Computed values

PBEsol gives Co7In in Fm-3m (at 7.5 GPa) a V/N of 11 Å3/atom. r2SCAN predicts that KLiMoO4 in I-4 has a V/N of 19 Å3/atom. HSE12s predicts that CoAgPtNiAl4 in Pmmm (remark: doubtful: it relaxed to a cell whose proportions differ from the given one's by over 8%) has a V/N of 14 Å3/atom. LDA predicts that PuGe3 in Pm-3m (remark: not the ground state) has a V/N of 18 Å3/atom. LDA predicts that PbZnS2 in R-3m (at 1.5 gigapascals) has a V/N of 19 Å3/atom. LDA predicts that NpSi3 in P4/mmm has a V/N of 15 Å3/atom. r2SCAN predicts that NiGe2 in C2/m has a V/N of 15 Å3/atom. PET-MAD-S 1.6 (machine-learned potential) gives TlNa2Bi in Pmmn a V/N of 28 Å3/atom. SevenNet-0 (machine-learned potential) gives Sc4TeS2 in Cmcm ((010)-plane biaxial strain: +0.5%) a V/N of 20 Å3/atom. PBEsol gives Cr3Au5 in Cmmm ((001)-plane biaxial strain: -3%) (remark: not the ground state) a V/N of 16 Å3/atom. HSE06 predicts that NbMo4PtAl2 in Pm has a V/N of 15 Å3/atom. PET-OMat-S (machine-learned potential) predicts that Sc4BiSe3 in Pmmm has a V/N of 22 Å3/atom. SOGGA predicts that MgTa2S4 in Pnnm has a V/N of 17 Å3/atom. r²SCAN+rVV10 predicts that Ti3Ru2Al in P4/mmm has a V/N of 15 Å3/atom. vdW-DF3-opt2 gives epsilon-InSe a V/N of 30 Å3/atom. PBEsol gives PbSn2HgSe4 in Cmmm a V/N of 26 Å3/atom. PBEsol predicts that LaCeCu2Ge2 in P-6m2 has a V/N of 20 Å3/atom. PET-OMat-S (machine-learned potential) gives Y3Co2Zn in P4/mmm a V/N of 20 Å3/atom. PET-MAD-S 1.6 (machine-learned potential) gives KLaCl4 in P4/mmm a V/N of 29 Å3/atom. PET-OMAD-S (machine-learned potential) predicts that CV2 in P-3m1 ((11-20)-plane biaxial strain: -2%) has a V/N of 10 Å3/atom. As measured, unstrained CV2 (Pbcn) has a volume of 10.99 Å³/atom (diffraction). PBEsol gives MnCl2 in P4/nbm a V/N of 20 Å3/atom. PBEsol gives W2MoCo2Ni7 in C2/m ((010)-plane biaxial strain: -4.5%) a V/N of 11 Å3/atom. PET-OMAD-S (machine-learned potential) gives ZrTi5AlP2 in Amm2 a V/N of 16 Å3/atom. SevenNet-0 (machine-learned potential) gives Fe4AuGeC2 in P-6m2 a V/N of 11 Å3/atom.